Simulation summary

HSEsol predicts that Fr₃HCl₂ (P3̄m1) has a calculated energy band gap of 3.54 eV.
PBEsol predicts that In₂AgSb (Amm2) (remark: doubtful) has an electronic density of states near the Fermi level (within about 0.2 eV) of 0.300 states/eV per atom.
PBEsol+DMFT gives La₂Cu₂O₅ (Pbam) (-1.6% (100) biaxial strain) a calculated energy band gap of 1.10 eV.
r²SCAN+SOC gives WSn₂S₅Se (P3m1) an electronic density of states near the Fermi level (within about 0.2 eV) of 0.163 states/eV per atom.
PBEsol predicts that LiAg₂TaSe₄ (P4̄2m) has a ΔE_f of -0.58 eV atom⁻¹.
HSE06 predicts that Cs₂HgSe₂ (C2/m) (+1.2% (001) biaxial strain) has a calculated minimum direct band gap of 2.568 eV. Experimentally, unstrained Cs2HgSe2 (Pbam) has an optical gap of 2.9 eV (powder, diffuse reflectance onset).
r²SCAN+rVV10 predicts that La2Pt8NiPd (P-6m2) has a calculated energy band gap of 0.00 eV.
PBEsol predicts that MnCo₃Al₂Ga₂ (P4/mmm) (P4/mmm-ordered, unlike-pair fraction 8%) has a calculated energy band gap of 0.00 eV.